First-principles data

crystal, space group, case, measured, theory, remark, result
GeTa₄C₄Sn, "P3m1, trigonal", -, -, r2SCAN meta-GGA, -, unit-cell parameter a 3.547 angstrom; lattice constant c 14.59 angstrom; volumetric mass density 10.06 g/cc; average nearest-neighbor distance ⟨dNN⟩ 2.144 angstrom
gamma''-FeN, -, under 6 GPa pressure, "FeN (γ″, zincblende, F-43m) at ambient pressure: a = 4.33 Å", GGA-PBE, doubtful, unit-cell parameter a 4.220 angstrom; volumetric mass density 6.173 g/cc; average nearest-neighbor distance ⟨dNN⟩ 1.827 angstrom; min. Fe–1NN distance 1.827 angstrom; distance from iron to the furthest atom in its first coordination sphere 1.827 angstrom; dilatation ΔV/V -2.086 %
Ag3Cr2NiO6, C2/m, -, -, PBE+U, -, unit-cell parameter a 5.282 angstrom; unit-cell edge length b 9.138 angstrom; lattice constant c 6.403 angstrom; lattice angle β of the conventional cell 105.9 deg
GaIn₃Te₂Se₂, "P3m1, trigonal", ε_biax = -1.2% in the (0001) plane, -, PBE+D3(BJ), -, unit-cell parameter a 4.066 angstrom; lattice constant c 17.03 angstrom; volumetric mass density 5.635 g/cc; average nearest-neighbor distance ⟨dNN⟩ 2.687 angstrom; min. In–1NN distance 2.621 angstrom; distance from indium to the furthest atom in its first coordination sphere 2.808 angstrom
Tb-Cu-In compound TbCuIn, "P6̄2m, hexagonal", ε_biax = -1.5% in the (0001) plane, -, GGA-PBEsol, -, unit-cell parameter a 7.243 angstrom; lattice constant c 4.004 angstrom; volumetric mass density 9.237 g/cc; average nearest-neighbor distance ⟨dNN⟩ 2.803 angstrom; min. In–1NN distance 2.708 angstrom; distance from indium to the furthest atom in its first coordination sphere 3.295 angstrom
zirconium chloride (ZrCl₄), "P2/c, monoclinic", ε_biax = -2.4% in the (010) plane, "ZrCl4 (P2/c): a = 6.361, b = 7.407, c = 6.256 Å (X-ray diffraction, on the paper's own axes); unstrained ZrCl4 (P2/c): density = 2.8 g/cm³ (298 K)", PBE+D3(BJ), -, unit-cell parameter a 6.173 angstrom; unit-cell edge length b 7.559 angstrom; lattice constant c 6.059 angstrom; volumetric mass density 2.889 g/cc; average nearest-neighbor distance ⟨dNN⟩ 2.388 angstrom; min. Zr–1NN distance 2.323 angstrom
anti-K2NiF4-type Ca₄P₂O, -, ε_biax = +1.5% in the (110) plane, unstrained Ca4P2O (I4/mmm): a = 4.497 Å, DFT-LDA, -, unit-cell parameter a 4.423 angstrom; lattice constant c 14.95 angstrom; volumetric mass density 2.706 g/cc; average nearest-neighbor distance ⟨dNN⟩ 2.502 angstrom; min. O–1NN distance 2.212 angstrom; distance from oxygen to the furthest atom in its first coordination sphere 2.212 angstrom
2H-AlP, -, under 1.5 GPa pressure, "AlP (cubic, F-43m) at ambient pressure: density = 2.4 g/cm³ (300 K)", GGA-PBEsol, -, unit-cell parameter a 3.840 angstrom; lattice constant c 6.305 angstrom; volumetric mass density 2.390 g/cc; average nearest-neighbor distance ⟨dNN⟩ 2.353 angstrom; min. P–1NN distance 2.353 angstrom; distance from phosphorus to the furthest atom in its first coordination sphere 2.363 angstrom